DFT results

crystal & symmetry & case & theory & remark & result & experiment \\
\hline
Ba₄CuF₁₂Zn & C2/m & - & r2SCAN meta-GGA & - & density 5.573 g/cm³; mean distance to the nearest neighbour 2.250 Å; lattice constant a 5.823 Å; lattice constant b 15.93 Å; lattice constant c 5.823 Å; β of the conventional cell 90.02 ° & - \\
Mn₅Mo₃ & P4/mmm & - & DFT (PBEsol) & - & density 9.306 g/cm³; mean distance to the nearest neighbour 2.519 Å; lattice constant a 2.963 Å; lattice constant c 11.43 Å; mean distance from the Mn site to its first shell of neighbours 2.681 Å & - \\
C₆H₈B₂Te₄ & P1̄ & - & HSE06+D3 & - & density 2.882 g/cm³; mean distance to the nearest neighbour 1.394 Å; lattice constant a 4.739 Å; lattice constant b 7.026 Å; lattice constant c 11.05 Å; mean distance from the Te site to its first shell of neighbours 1.664 Å & - \\
MoNi₇ & Fm3̄m & - & DFT (PBEsol) & - & density 9.598 g/cm³; mean distance to the nearest neighbour 2.493 Å; lattice constant a 7.052 Å; mean distance from the Mo site to its 12 nearest neighbours 2.493 Å & - \\
LaMnRuSi₂ & C2 & - & r2SCAN meta-GGA & - & density 6.471 g/cm³; mean distance to the nearest neighbour 2.564 Å; lattice constant a 5.925 Å; lattice constant b 17.46 Å; lattice constant c 5.993 Å; β of the conventional cell 119.4 ° & - \\
AuGe₄Rb₃ & Pmmn & - & r2SCAN meta-GGA & - & density 4.651 g/cm³; mean distance to the nearest neighbour 2.898 Å; lattice constant a 6.940 Å; lattice constant b 12.48 Å; lattice constant c 6.132 Å; mean distance from the Rb site to its 12 nearest neighbours 3.796 Å & a = 6.894, b = 12.421, c = 6.107 Å (diffraction, on the paper's own axes) \\
CoSbU & F4̄3m & - & DFT (PBEsol) & doubtful & density 11.49 g/cm³ & - \\
Co₇Cu₂Y₃ & R3̄m & - & r2SCAN meta-GGA & - & density 7.529 g/cm³; mean distance to the nearest neighbour 2.560 Å; lattice constant a 4.902 Å; lattice constant c 25.64 Å; mean distance from the Cu site to its 12 nearest neighbours 2.668 Å & - \\
F₆GaLiTl₂ & Fm3̄m & - & DFT (PBEsol) & - & density 7.261 g/cm³; mean distance to the nearest neighbour 2.142 Å; lattice constant a 8.185 Å; mean distance from the Tl site to its 12 nearest neighbours 2.896 Å & - \\
N₄Zr₃ & R3̄m & - & r2SCAN meta-GGA & - & density 6.339 g/cm³; mean distance to the nearest neighbour 2.152 Å; lattice constant a 3.435 Å; lattice constant c 25.36 Å; shortest distance from Zr to another atom 2.052 Å & N4Zr3 (cubic (c-N4Zr3), I-43d): density 7.15 g/cm³ \\
GdSb2 & P4/nmm & - & DFT (PBEsol) & - & density 8.213 g/cm³; mean distance to the nearest neighbour 3.090 Å; lattice constant a 4.219 Å; lattice constant c 9.106 Å; mean distance from the Gd site to its 9 nearest neighbours 3.193 Å & - \\
Hf₂NbO₈Zr & C2/m & - & r2SCAN meta-GGA & - & density 7.468 g/cm³; mean distance to the nearest neighbour 2.057 Å; lattice constant a 9.688 Å; lattice constant b 6.365 Å; lattice constant c 4.825 Å; β of the conventional cell 90.43 ° & - \\
As₂PdY & P4/nmm & - & DFT (PBEsol) & - & density 7.576 g/cm³; mean distance to the nearest neighbour 2.728 Å; lattice constant a 3.999 Å; lattice constant c 9.461 Å; mean distance from the Y site to its 12 nearest neighbours 3.055 Å & - \\
In₄IrLu₅ & P4/mmm & - & r2SCAN meta-GGA & - & density 10.72 g/cm³; mean distance to the nearest neighbour 3.119 Å; lattice constant a 3.363 Å; lattice constant c 20.90 Å; mean distance from the Lu site to its first shell of neighbours 3.199 Å & - \\
SSe₄Y₅ & I4/mmm & - & r2SCAN meta-GGA & - & density 5.634 g/cm³; mean distance to the nearest neighbour 2.810 Å; lattice constant a 4.029 Å; lattice constant c 28.78 Å; mean distance from the Y site to its 6 nearest neighbours 2.864 Å & - \\
Al₂CuTi₃ & P3̄m1 & - & r2SCAN meta-GGA & - & density 4.665 g/cm³; mean distance to the nearest neighbour 2.697 Å; lattice constant a 4.439 Å; lattice constant c 5.446 Å; mean distance from the Al site to its 11 nearest neighbours 2.837 Å & - \\
CrTa₃Zr₂ & R3̄m & - & r2SCAN meta-GGA & - & density 11.38 g/cm³; mean distance to the nearest neighbour 2.753 Å; lattice constant a 5.666 Å; lattice constant c 12.24 Å; mean distance from the Ta site to its 12 nearest neighbours 2.959 Å & - \\
S₄Se₆Sn₅ & C2/m & - & r2SCAN+D3(BJ) & - & density 5.297 g/cm³; mean distance to the nearest neighbour 2.624 Å; lattice constant a 13.89 Å; lattice constant b 3.762 Å; lattice constant c 14.36 Å; β of the conventional cell 92.78 ° & - \\
AlGeNaSe₄ & I4̄ & - & DFT (PBEsol) & - & density 3.938 g/cm³; mean distance to the nearest neighbour 2.454 Å; lattice constant a 6.446 Å; lattice constant c 8.900 Å; mean distance from the Na site to its 4 nearest neighbours 2.916 Å & - \\
BeHgS₅Zn₃ & Imm2 & - & DFT (PBEsol) & - & density 4.881 g/cm³; mean distance to the nearest neighbour 2.288 Å; lattice constant a 3.754 Å; lattice constant b 3.754 Å; lattice constant c 27.34 Å; mean distance from the S site to its 4 nearest neighbours 2.327 Å & - \\
Al₄BSb₅ & I4̄m2 & - & HSE06 hybrid DFT & - & density 4.488 g/cm³; mean distance to the nearest neighbour 2.576 Å; lattice constant a 4.207 Å; lattice constant c 30.42 Å; mean distance from the Sb site to its 4 nearest neighbours 2.599 Å & - \\
NaCl-type ErP & - & +2.4% biaxial strain in the (110) plane & DFT (PBEsol) & not the ground state & density 7.452 g/cm³; mean distance to the nearest neighbour 2.788 Å; shortest distance from Er to its first shell of neighbours 2.788 Å; longest distance from Er to its first shell of neighbours 2.844 Å; strain normal to the (110) plane -1.708 % & unstrained ErP (Fm-3m): density 7.472 g/cm³ (X-ray) \\
MgNiGa & I4mm & - & DFT (PBEsol) & - & density 5.891 g/cm³; mean distance to the nearest neighbour 2.531 Å; lattice constant a 3.074 Å; lattice constant c 9.108 Å; mean distance from the Ni site to its 14 nearest neighbours 2.806 Å & - \\
Hf₅Mg₅MnZr & Imm2 & - & r2SCAN meta-GGA & - & density 7.874 g/cm³; mean distance to the nearest neighbour 2.833 Å; lattice constant a 4.859 Å; lattice constant b 14.43 Å; lattice constant c 6.976 Å; mean distance from the Mg site to its 14 nearest neighbours 3.203 Å & - \\
Ge₃In₄ & R3̄m & - & r2SCAN meta-GGA & - & density 6.562 g/cm³; mean distance to the nearest neighbour 2.785 Å; lattice constant a 4.045 Å; lattice constant c 36.29 Å; mean distance from the Ge site to its 6 nearest neighbours 2.786 Å & - \\
PrAg7O12 & Im-3 & +1.5% uniaxial strain along [110] & r2SCAN meta-GGA & - & density 7.435 g/cm³; mean distance to the nearest neighbour 2.084 Å; shortest distance from Pr to its first shell of neighbours 2.693 Å; longest distance from Pr to its first shell of neighbours 2.729 Å; mean transverse strain -0.543 % & - \\
AuF₆Rb₂Rh & Fm3̄m & - & HSE06 hybrid DFT & - & density 5.615 g/cm³; mean distance to the nearest neighbour 2.261 Å; lattice constant a 8.844 Å; mean distance from the Au site to its 6 nearest neighbours 2.437 Å & - \\
Al₂Co₃Ti₃ & R32 & - & r2SCAN meta-GGA & - & density 5.796 g/cm³; mean distance to the nearest neighbour 2.460 Å; lattice constant a 6.951 Å; lattice constant c 7.690 Å; mean distance from the Ti site to its 12 nearest neighbours 2.708 Å & - \\
O₆Sn₂TaZr & R3m & - & r2SCAN meta-GGA & - & density 7.131 g/cm³; mean distance to the nearest neighbour 2.072 Å; lattice constant a 5.850 Å; lattice constant c 14.27 Å; mean distance from the Sn site to its 6 nearest neighbours 2.653 Å & - \\
CdCsGaP₂ & C2/m & - & r2SCAN meta-GGA & - & density 4.388 g/cm³; mean distance to the nearest neighbour 2.694 Å; lattice constant a 13.65 Å; lattice constant b 4.154 Å; lattice constant c 10.19 Å; β of the conventional cell 98.74 ° & - \\
Ag₄Ge & P4/nbm & - & r2SCAN meta-GGA & - & density 9.203 g/cm³; mean distance to the nearest neighbour 2.681 Å; lattice constant a 6.387 Å; lattice constant c 4.459 Å & - \\
Ni₄Pd₅ & C2/m & - & DFT (PBEsol) & - & density 11.01 g/cm³; mean distance to the nearest neighbour 2.591 Å; lattice constant a 8.343 Å; lattice constant b 3.692 Å; lattice constant c 7.917 Å; β of the conventional cell 108.4 ° & - \\